Calculated properties

wurtzite AlN [P63mc] was studied in r²SCAN, where its mass density equals 3.28 g cm⁻³, its energy relative to the most stable decomposition products equals -1634 meV per atom and its energy of cohesion equals 5.83 eV/atom. When it is measured, the density is 3.255 g/cm³ (ceramic, 98-99.8% purity) and the cohesive energy is 5.8 eV per atom (wurtzite). Ag3V4O12 [P1] was studied in r²SCAN+U, where its maximum local moment m_max equals 0.36 Bohr magnetons, its magnetization equals 0.00 T and its ferromagnetic stabilization energy relative to the lowest competing magnetic order equals -1 meV per magnetic atom. Within r²SCAN+U, FeCuO3 [R-3, rhombohedral] is found to have a volume per atom of 9.8 A^3/atom. Within the relaxation of a second structure type (r²SCAN), chalcopyrite MgSiAs2 is found to have a DFT energy gap shift ΔE_g (initial phase → α-NaFeO2-type polymorph) of -1.53 eV and a volume difference of the α-NaFeO2-type polymorph relative to the original structure of -19.7 %. Zr8N5 [P-4m2, tetragonal] was studied in the RPA on formation and cohesion (on r²SCAN's orbitals) (remark: from hcp Zr), where its random-phase-approximation (RPA) formation energy equals -1.44 eV/atom. Mn5Sr5O13 [P4/m, tetragonal] was studied in r²SCAN+U, where its bulk modulus K equals 134 GPa. Within derived from r²SCAN and from AFQMC on cohesion (with the RPA's size correction), Si2CN4 [Aea2, orthorhombic] is found to have an AFQMC cohesive energy density of 0.4492 eV/Å³. Within HSE06, Ba3P14 [P21/c, monoclinic] is found to have a calculated lowest direct bandgap of 2.47 eV. Within r²SCAN+DMFT at 600 K with a fixed double counting, paramagnetic, Fe2Hf3Si3 [Cmcm, orthorhombic] is found to have a DMFT spectral gap in the paramagnetic state of 0.0 eV, a mass enhancement m*/m from DFT+DMFT of 1.25, a DMFT electronic specific heat coefficient per formula unit of 17.4 mJ/(mol K²), a max. local √⟨m_z²⟩ (DMFT) of 1.72 Bohr magnetons and a largest PM-state long-lived site magnetic moment along one axis calculated with DMFT of 0.33 Bohr magnetons. Ca3AsP2 [P-62m, hexagonal] was studied in HSE06, where its calculated band gap equals 0.91 eV. NiCuGe2O6 [P-1, triclinic] (double counting: following, bands: r2scan, kelvin: 600) was studied in r²SCAN+DMFT at 600 K, paramagnetic, where its DMFT spectral gap in the paramagnetic state equals 4.2 eV, its long-time μ_loc (DMFT) equals 1.86 Bohr magnetons and its DMFT instantaneous local magnetic moment equals 1.894 Bohr magnetons. liberite (BeLi2SiO4) was studied in r²SCAN+rVV10, where its modulus of rigidity equals 79 GPa and its Young modulus equals 194 GPa. rhombohedral As was studied in r²SCAN+rVV10, where its volume per atom equals 21.9 A^3/atom. In experiments on it, the volume is 21.52 Å³/atom (299 K, diffraction). CoZr2Si2 [C2/m, monoclinic] was studied in r²SCAN, where its maximum local moment m_max equals 0.92 Bohr magnetons, its magnetization equals 0.00 T, its Fermi-level spin polarization magnitude equals 0.00 % and its ferromagnetic stabilization energy relative to the lowest competing magnetic order equals -11 meV per magnetic atom. BiTlNa2 [Fm-3m, cubic] was studied in G₀W₀@HSE06 with spin-orbit coupling, where its E_inv (G0W0, negative for inverted bands) equals -0.08 eV and its class margin from G₀W₀ quasiparticle energies equals 0.05 eV. Al3FeLu2 [R-3m, rhombohedral] was studied in r²SCAN, where its maximum local moment m_max equals 2.72 Bohr magnetons, its magnetization equals 0.27 T, its Fermi-level spin polarization magnitude equals 18 % and its ferromagnetic stabilization energy relative to the lowest competing magnetic order equals 7 meV per magnetic atom.